QSGW predicts that LiYPdGe (space group No. 216) has a calculated E_g of 0.71 eV.
rSCAN predicts that SrMg2In (space group No. 216) has an average volume per atom of 27.1 Å³ per atom.
PBEsol gives InAlP2 (space group P3m1) (+3% biaxial strain in the (0001) plane) an average volume per atom of 23.8 Å³ per atom.
r2SCAN gives ordered Sn0.75Ge0.25O2 (space group No. 71) a calculated minimum direct energy gap of 1.773 eV.
rVV10 gives BiAlO3 (space group No. 148) (in the unit cell of BiGaO3) (remark: doubtful: it relaxed to a cell whose proportions differ from the given one's by over 8%) a calculated E_g of 2.51 eV.
HSE06 gives CaZnBi (space group I4/mmm) a min. optical phonon freq. at Γ (imag. as negative) of -59.36 1/cm.
r2SCAN predicts that MgLa2Y (space group P4mm) has a lattice parameter a of 3.779 angstrom, a unit-cell parameter c of 9.191 angstrom, a density ρ of 4.947 g cm⁻³, an average distance from each atom to its closest neighbor of 3.426 angstrom, a shortest Y nearest-neighbour distance of 3.292 angstrom and a longest Y–X distance (X = first-shell neighbor) of 3.779 angstrom.
BLYP predicts that ordered Mg0.5Zn0.5Sc (space group No. 225) (remark: without LO-TO splitting) has an ω_max(Γ) of 248 1/cm.
LDA predicts that InGaBi2S2 (space group Cm) has a Voigt–Reuss–Hill shear modulus of 12.09 GPa, a modulus of elasticity (Hill average) of 30.94 GPa and an isotropic Poisson ratio (VRH) of 0.279.
CAM-B3LYP predicts that Cd3Zn2SeTe4 (space group No. 119) has an average volume per atom of 31.4 Å³ per atom.
MACE-MPA-0+D3(BJ) (machine-learned potential) gives CaZn3O4 (space group P-4m2) a c44 of 20.77 GPa, an isotropic Poisson ratio (VRH) of 0.406, a polycrystalline longitudinal sound velocity of 5.399 km s⁻¹, an aggregate shear-wave velocity V_S of 2.144 km s⁻¹ and a Debye temperature Θ_D from the average sound velocity of 304.8 K.
r2SCAN gives LaScIr (space group No. 129) an average DOS within approximately ±0.2 eV of the Fermi level of 1.059 states/eV per atom, a polarization-averaged intraband plasma energy of 4.304 eV, a ħω_p,ab of 3.817 eV, a ħω_p,c of 5.141 eV, a bulk resistivity × MFP, directional mean of 10.88 10⁻¹⁶ Ω m² and a basal-plane ρλ of 13.09 10⁻¹⁶ Ω m².
PBEsol+D3 gives AgHg2GaTe4 (space group No. 121) (+1.2% (001) biaxial strain) an average volume per atom of 31.2 Å³ per atom.
r2SCAN+SOC predicts that B19 TiAu (space group No. 51) (remark: doubtful: the average over energy may be far from the value at the Fermi level itself, and can even change the other way) has an average DOS within approximately ±0.2 eV of the Fermi level of 0.733 states/eV per atom.
HSE06 predicts that InYTe2 (space group R3m) has a conduction-band effective mass of 0.38 m_e.
r2SCAN predicts that Y2PtAu (space group P4/mmm) (on the lattice of Ca2PtAu) (remark: doubtful) has an average DOS within approximately ±0.2 eV of the Fermi level of 0.665 states/eV per atom and a Fermi-surface average of v_F of 5.792 10⁵ m/s.
HSE06 gives K2ZnGeCl6 (space group No. 146) (remark: without LO-TO splitting) an ω_max(Γ) of 344 1/cm.
HSE06 predicts that Ba2MgSeO6 (space group No. 225) has an average volume per atom of 12.5 Å³ per atom.
MS-B86bl gives ScVB4 (space group No. 191) a formation energy per atom of -0.82 eV per atom.
PBEsol predicts that Fr2ZnF5 (space group No. 123) (remark: doubtful: the average over energy may be far from the value at the Fermi level itself, and can even change the other way) has an average DOS within approximately ±0.2 eV of the Fermi level of 0.889 states/eV per atom.
HSE12s predicts that ordered Sn0.125Si0.875 (space group No. 146) has a calculated E_g of 0.00 eV.
TASK predicts that SrCaSn2O6 (space group No. 44) has a calculated E_g of 3.64 eV.
HSE12s predicts that tetragonal germanium dioxide has a min. optical phonon freq. at Γ (imag. as negative) of 181.1 1/cm.
r2SCAN predicts that BaPdCuGa (space group No. 160) (-3% (0001) biaxial strain) (remark: doubtful) has an E_strain of 19.93 meV per atom.
Stillinger-Weber (force field) predicts that CdZn3Se3Te (space group Pmm2) has an average volume per atom of 25.4 Å³ per atom.
PET-MAD-S 1.6 (machine-learned potential) gives TlMgInCl6 (space group No. 149) a formation energy per atom of -1.63 eV per atom.
LAK gives SrNi2Ga3 (space group P6/mmm) an average DOS within approximately ±0.2 eV of the Fermi level of 0.708 states/eV per atom.
HISS predicts that triclinic CaGe2O5 (+2% (100) biaxial strain) has an average volume per atom of 11.6 Å³ per atom. Experiment gives unstrained CaGe2O5 (P-1) a volume of 11.35 Å³/atom (diffraction).
B3LYP predicts that Ba2OsBiO6 (space group No. 148) (ε = +1.5% along [1-100], all other strain components zero) (remark: not the ground state) has a calculated E_g of 2.31 eV.
r2SCAN gives CaCuPtSi2 (space group I-4m2) (+2.4% biaxial strain in the (001) plane) an average DOS within approximately ±0.2 eV of the Fermi level of 0.405 states/eV per atom, an E_strain of 9.345 meV per atom and an average in-plane stress (tensile positive) of 3.722 GPa.
AM05 predicts that InGa3NAs3 (space group Pm) (+3% biaxial strain in the (010) plane, other dimensions held) has an average DOS within approximately ±0.2 eV of the Fermi level of 0.070 states/eV per atom.
LDA (VWN) gives BaCu2As2 (space group No. 129) (in the unit cell of BaCu2Sb2) an average DOS within approximately ±0.2 eV of the Fermi level of 0.422 states/eV per atom.